Simulation summary

CuAu-ordered InGaSb2 (P-4m2) by GGA-PBEsol -> density 5.631 g/cm^3, average nearest-neighbor distance ⟨dNN⟩ 2.707 Å, a-axis lattice constant 4.464 Å, unit cell dimension c 6.335 Å, average Sb-site bond length (4 nearest neighbors) 2.738 Å
CaYGeH (P-6m2, No. 187) by HSE -> calculated energy band gap 0.00 eV
B1 sodium bromide, at 1.5 GPa by GGA-PBEsol -> mean atomic volume 24.4 Å^3/atom [lab value: NaBr (Fm-3m) at ambient pressure: volume = 26.65 Å³/atom (305 K, diffraction)]
β-BaCu₂S₂ by LDA -> calculated lowest direct band-gap energy E_dir 0.411 eV [lab value: BaCu2S2 (α, Pnma): band gap = 2.3 eV]
antifluorite potassium telluride, -2% biaxial strain in the (001) plane by r²SCAN -> strain energy Es 3.118 meV per atom, average of the two in-plane principal stresses (tension taken as positive) -0.535 GPa
Ag (elemental silver) (Fm-3m, No. 225), -1.5% biaxial strain in the (001) plane by SevenNet-l3i5 (machine-learned potential) -> mean atomic volume 17.9 Å^3/atom [lab value: unstrained Ag (Fm-3m): volume = 17.06 Å³/atom (diffraction)]
L12 YPt₃ (Pm-3m, No. 221) by GGA-PBEsol -> mean atomic volume 16.8 Å^3/atom [lab value: volume = 16.84 Å³/atom (diffraction)]
zincblende aluminium phosphide (F-43m, No. 216), -1% uniaxial strain along [001] by GGA-PBEsol -> frequency of the lowest Γ-point optical mode (negative values denote imaginary frequencies) 434.2 cm⁻¹, orientation-averaged phonon thermal conductivity at 300 K 85.15 W/(m·K), κL perpendicular to c at 300 K 86.48 W/(m·K), κL along the c axis at 300 K 82.48 W/(m·K), isotopically pure lattice thermal conductivity κ_pure at 300 K, averaged over x, y and z 85.15 W/(m·K) [lab value: unstrained AlP (cubic, F-43m): thermal conductivity = 92 W/(m K); unstrained AlP (zincblende, F-43m): thermal conductivity = 90 W/(m K) (298 K), thermal conductivity = 0.9 W/(cm K), or 90 W/(m K)]